Compound  Space group  Case  Functional  Remark  Result  lab value
SiO2  P6_222, #180  +1.2% biaxial strain parallel to (10-10)  HSE06@PBE  -  calculated bandgap energy 7.28 eV  SiO2 (P3221): optical gap 8.5 eV (the onset of absorption, not the exciton's peak, at 80 K, by optical absorption, on a single crystal)
Pd2Cd  P6_3/mmc, #194  -  DFT-PBEsol  -  average DOS within approximately ±0.4 eV of the Fermi level 0.662 states/eV per atom  -
Ba6GeN2Te  P-6m2, #187  under biaxial strain of +1% in the (0001) plane, other dimensions fixed  PET-MAD-S 1.6 (machine-learned potential)  -  elastic strain energy 1.382 meV/atom; direction-averaged in-plane stress σip (positive for tension) 0.668 GPa  -
TiMo2SnS8  C2/m, #12  +0.8% biaxial strain parallel to (001)  DFT-r2SCAN  -  unit-cell parameter a 11.89 Å; b-axis lattice constant 6.699 Å; unit-cell edge length c 7.398 Å; density 4.089 g/cm3; average distance from each atom to its closest neighbor 2.434 Å; shortest S–neighbor distance in the first coordination shell 2.408 Å  -
Rb3FeCo2F9  P6_3/mmc, #194  -  PBE+U  -  maximum local spin moment 3.800 μB  -
Cs3CdBr5  I4/mcm, #140  -  DFT-PBEsol  -  calculated bandgap energy 3.11 eV  -
V2SeS  Imm2, #44  -  PET-MAD-S 1.6 (machine-learned potential)  -  lowest q = 0 optical phonon frequency ν_opt (minus sign if imaginary) 83.30 cm-1  -
HfZrSi2O8  I-4  -1% uniaxial strain along [001]  DFT-PBEsol  doubtful  hole effective mass mh* harmonically averaged over directions 1.429 m_0  -
Ga3Al5As8  P3m1, #156  under biaxial strain of +2.4% in the (11-20) plane, other dimensions fixed  DFT-PBE  -  hole effective mass mh* harmonically averaged over directions 0.117 m_0; elastic strain energy 12.92 meV/atom; direction-averaged in-plane stress σip (positive for tension) 3.478 GPa  -
HfTiS4  P-4m2  -  MACE-MPA-0 (machine-learned potential)  -  average volume per atom 19.2 Å^3/atom  -
Si  C2/m  +3.6% uniaxial strain along [100]  PET-MAD-S 1.6 (machine-learned potential)  -  average volume per atom 21.5 Å^3/atom  unstrained Si (Fd-3m): volume 20.02 Å³/atom (298 K, diffraction)
rhodochrosite (MnCO3)  R-3c, #167  -1% biaxial strain parallel to (10-10)  DFT-PBEsol  -  calculated minimum direct energy gap 2.008 eV  -